Computed values

We ran GFN1-xTB (tight binding) on In5P2As3 (Imm2) and found that its bulk modulus B is 58 GPa. We ran rSCAN on antifluorite potassium telluride and found that its volume is 45.5 Å^3/atom. As measured, it has a volume of 45.15 Å³/atom (diffraction). When K2CuAs (Cmcm) ((001) in-plane biaxial strain of -1.5%) is calculated with PET-OMAD-S (machine-learned potential), the E(ε) − E(0) is 1.635 meV atom⁻¹ and the average in-plane normal stress (+ tensile, − compressive) is -0.642 GPa. When Ni4GeSi3 (R3) (+1% biaxial strain in the (0001) plane, other dimensions held) is calculated with GGA-PBE, the DOS within ~0.2 eV of EF is 0.370 states/eV per atom, the E(ε) − E(0) is 2.712 meV atom⁻¹ and the average in-plane normal stress (+ tensile, − compressive) is 3.483 GPa. We ran GGA-PBEsol on Fe3CoPdNi (Amm2) (+0.75% [001] uniaxial strain) and found that its d_max from Pd to its first coordination shell is 2.600 Å and its average transverse strain is -0.297 %. We ran GGA-PBE on α-calcium fluoride and found that its relative energy vs. the Pnma polymorph is -52.70 meV atom⁻¹. When Sc2S3 (scandium(III) sulfide) (C2/m) (-1% [010] uniaxial strain) is calculated with GGA-PBE, the E(ε) − E(0) is 0.752 meV atom⁻¹ and the stress along the uniaxial loading direction (positive for tension) is -1.035 GPa. We ran GGA-PBE on MgZn4S3Se2 (R3m) (-1.2% [1-100] uniaxial strain) and found that its calculated Eg is 1.39 eV. We ran GGA-PBE on Sn3Ge5 (P3m1) (at p = 0.5 GPa) and found that its length of lattice vector a is 4.273 Å, its unit-cell parameter c is 14.24 Å, its crystal density is 5.306 g/cc, its mean distance to the closest neighbouring atom is 2.589 Å, its shortest bond length from Ge to its first coordination sphere is 2.493 Å and its d_max from Ge to its first coordination shell is 2.688 Å. We ran GFN1-xTB (tight binding) on Sn2Ge5C (P3m1) (remark: without LO-TO splitting) and found that its top zone-centre optical mode is 487 cm⁻¹. We ran PET-OMat-S+D3(BJ) (machine-learned potential) on Hg3SeTe2 (P3m1) and found that its ΔEf is -0.10 eV atom⁻¹. When CuMnO2 (C2/m) (+0.75% uniaxial strain along [010]) is calculated with GGA-PBE, the highest spin moment of any atom is 3.651 Bohr magnetons. In the lab, CuMnO2 (C2/m) shows an ordered moment of 3.03 μB (for Mn, roughly, at 4 K, by neutron diffraction, on a powder). When Hf4AuAgAl6 (C2/m) (-1% biaxial strain in the (001) plane) is calculated with GGA-PBEsol, the volume is 16.8 Å^3/atom. When 4H-silicon carbide ((0001) in-plane biaxial strain of +1.5%) is calculated with SCAN, the hole conductivity effective mass (directional harmonic mean) is 0.577 m_e. In experiments on unstrained SiC (4H, P63mc), the hole mass is 1 m_e (300 K). We ran GGA-PBE on SnGe2Se3 (Cm) ((001) in-plane biaxial strain of +1.6%) and found that its volume is 25.8 Å^3/atom. We ran HSE06@PBE on NaZnP (P4/nmm) and found that its calculated minimum direct energy gap is 1.715 eV. When AuCuSn2 (P-3m1) is calculated with GGA-PBEsol, the elastic stiffness coefficient c13 is 63.65 GPa, the elastic stiffness coefficient c33 is 174.0 GPa and the elastic stiffness coefficient c44 is 43.39 GPa. When ScYO3 (R3c) is calculated with LDA, the electron band mass is 1.10 m_e. When InGa3Se2S2 (P3m1) (+1% [11-20] uniaxial strain) is calculated with LDA, the electron band mass is 0.11 m_e. We ran GGA-PBEsol on CoRh (Cmcm) (remark: not the ground state) and found that its ΔEf is 0.08 eV atom⁻¹. When Pb2TiSnO6 (P4mm) (+2% biaxial strain in the (001) plane, other dimensions held) is calculated with LAK, the calculated minimum direct energy gap is 2.503 eV. When Sc3InN4 (Pmmm) is calculated with r2SCAN+rVV10, the G_VRH is 144.9 GPa, the polycrystalline Young's modulus (Hill) is 353.3 GPa, the VRH Poisson's ratio is 0.219, the longitudinal wave velocity of the polycrystalline aggregate is 8.593 km s⁻¹ and the shear sound speed (polycrystalline) is 5.152 km s⁻¹. We ran GGA-PBE on a freestanding sheet of PtTe2 (platinum ditelluride) (remark: without LO-TO splitting) and found that its top zone-centre optical mode is 176 cm⁻¹. We ran SevenNet-l3i5 (machine-learned potential) on Sc12MnCoTe4 (P-62m) (at p = 8 GPa) and found that its volume is 20.0 Å^3/atom.